Measurements on unstrained W (phase not stated) find a band gap of 0 eV (a metal, no gap). When wolfram (Fd-3m, #227) (+1.5% biaxial strain parallel to (001)) is calculated with r2SCAN+rVV10, the calculated band gap is 0.00 eV.

As measured, SnSe (Pnma) has a band gap of 0.88 eV (polycrystal, 95% dense, UV-Vis-NIR reflectance). We ran HSE06 on orthorhombic stannous selenide (Pnma, #62) and found that its calculated band gap is 1.12 eV.

We ran HSE06 on RhIn3 (Pnma, #62) and found that its calculated band gap is 0.00 eV.

When Ag3Te6BrCl2 (P1) is calculated with MN12-SX, the calculated band gap is 0.00 eV.

When Hf5ZrZn2O2 (Amm2, #38) (8 GPa) is calculated with HSE06, the calculated band gap is 0.00 eV.

When NpRu2Si2 (I4/mmm, #139) is calculated with HSE06, the calculated band gap is 0.00 eV.

When LiIn5S4Se4 (P-42m, #111) is calculated with GLLB-SC, the calculated band gap is 2.40 eV.

We ran HSE06 on Ti3MoSi4 (Pmmm, #47) (-3% biaxial strain parallel to (001)) and found that its calculated band gap is 0.00 eV.

When ZrCoGa5 (P4/mmm, #123) (same cell size and shape as LuCoGa5) is calculated with HSE06, the calculated band gap is 0.00 eV.

We ran LDA+U on neptunium(III) bromide (P6_3/m, #176) (+2.4% biaxial strain parallel to (0001)) and found that its calculated band gap is 2.66 eV.

When Ti2Sn (P63/mmc) (+2.4% biaxial strain in the (10-10) plane, other dimensions held) is calculated with r²SCAN, the calculated band gap is 0.00 eV.

We ran HSE06 on HfW2N (P4/nmm, #129) (same cell size and shape as HfTa2N) and found that its calculated band gap is 0.00 eV.